First-principles data

r²SCAN run on GaIn3N4 in P3m1 finished: theoretical band gap = 0.2 eV
GGA-PBEsol run on ordered InCl0.5Br0.5, freestanding sheet, +1% equibiaxial in-plane strain (remark: doubtful) finished: ionization potential = 4.9 eV
GW (G₀W₀@PBEsol) run on epsilon-FeSi in P213, +1.6% uniaxial strain along [001] (remark: doubtful: the step to a band edge, which was taken from another method's bands, may not hold here) finished: theoretical band gap = 0.2 eV [measured: unstrained FeSi (ε, B20, P213): band gap 0.06 eV]
SCC-DFTB (tight binding) run on hexagonal diamond silicon, +2.4% strain along the [1-100] axis, no transverse cell relaxation finished: energy relative to the unstrained cell = 6.617 meV/atom, uniaxial stress, positive in tension = 4.281 GPa
rSCAN run on tungsten disulfide (WS2), freestanding sheet, uniaxially strained by +1% along a shortest lattice vector finished: theoretical smallest direct gap = 1.877 eV
LDA run on ordered SnS1.5Se0.5 in Cm finished: volume = 22 Å³/atom
LDA run on cubic PbZrO3 in Pm-3m finished: volume = 14 Å³/atom [measured: PbZrO3 (Pbam): volume 14.27 Å³/atom (100 K, diffraction)]
LDA run on ordered TiSi0.5Ge0.5 in P-6m2, +1% equibiaxial strain in (11-20) finished: theoretical band gap = 0.0 eV
GFN1-xTB (tight binding) run on ordered Sn0.25Ge0.75 in Cm, shear strain of +1.5% between the [001] and [100] directions finished: energy relative to the unstrained cell = 0.429 meV/atom, shear stress = 0.347 GPa
SCAN run on ordered Ge0.375Sn0.375Si0.25 in Cm, 1.5 GPa finished: theoretical band gap = 0.0 eV
GGA-PBEsol run on LiSe4Ti2 in Fd-3m (remark: doubtful) finished: density of states within about 0.4 eV of the Fermi level = 0.539 states/eV per atom
r²SCAN run on CuInLi2 in Fm-3m finished: density of states within about 0.2 eV of the Fermi level = 0.291 states/eV per atom, mean Fermi velocity = 11.05 10⁵ m/s
GGA-PBEsol run on Al5GaP6 in Cm, +2% equibiaxial strain in (100) finished: longest distance from Al to its first shell of neighbours = 2.386 Å, strain normal to the (100) plane = -2.080 %
LDA run on CuPdTi2 in Pmm2, keeping the Ti2PdAu lattice finished: density of states within about 0.2 eV of the Fermi level = 1.127 states/eV per atom, mean Fermi velocity = 2.410 10⁵ m/s
GGA-PBE run on Hf2S2Se4Ta, freestanding sheet, -0.75% equibiaxial in-plane strain finished: work function = 5.0 eV
GGA-PBE run on Al4In2N5Sb in P3m1 finished: density of states within about 0.4 eV of the Fermi level = 0.113 states/eV per atom
GFN1-xTB (tight binding) run on Pt3S2Se8Ti2 in P-3m1 finished: density of states within about 0.4 eV of the Fermi level = 0.868 states/eV per atom
r²SCAN run on copper dialuminide (CuAl2) in I4/mmm, +1.2% equibiaxial strain in (001) finished: strain normal to the (001) plane = -1.070 %
GGA-PBEsol run on ordered Si0.25Ge0.75O2 in C2, uniaxial [100] strain of +2% finished: volume = 15 Å³/atom
GGA-PBEsol run on GeIn2Li in F-43m finished: formation energy = 0.0 eV/atom
GGA-PBE run on Cr2O3 in R-3c finished: volume = 10 Å³/atom [measured: volume 9.65 Å³/atom (diffraction)]
PET-OMAD-S (machine-learned potential) run on ordered Zr0.5Ti0.5Si in Pmn21 finished: bulk modulus = 141 GPa
PBE+D3(BJ) run on MoReS8W2 in P-6m2, -2% equibiaxial strain in (0001) finished: density of states within about 0.4 eV of the Fermi level = 0.226 states/eV per atom, energy relative to the unstrained cell = 9.486 meV/atom, mean in-plane stress, positive in tension = -4.703 GPa
MACE-MPA-0 (machine-learned potential) run on ordered Sn0.5Ge0.5O2 in Cmmm, shear strain of +2.25% between the [100] and [001] directions (remark: without LO-TO splitting) finished: highest zone-center phonon = 734 cm-1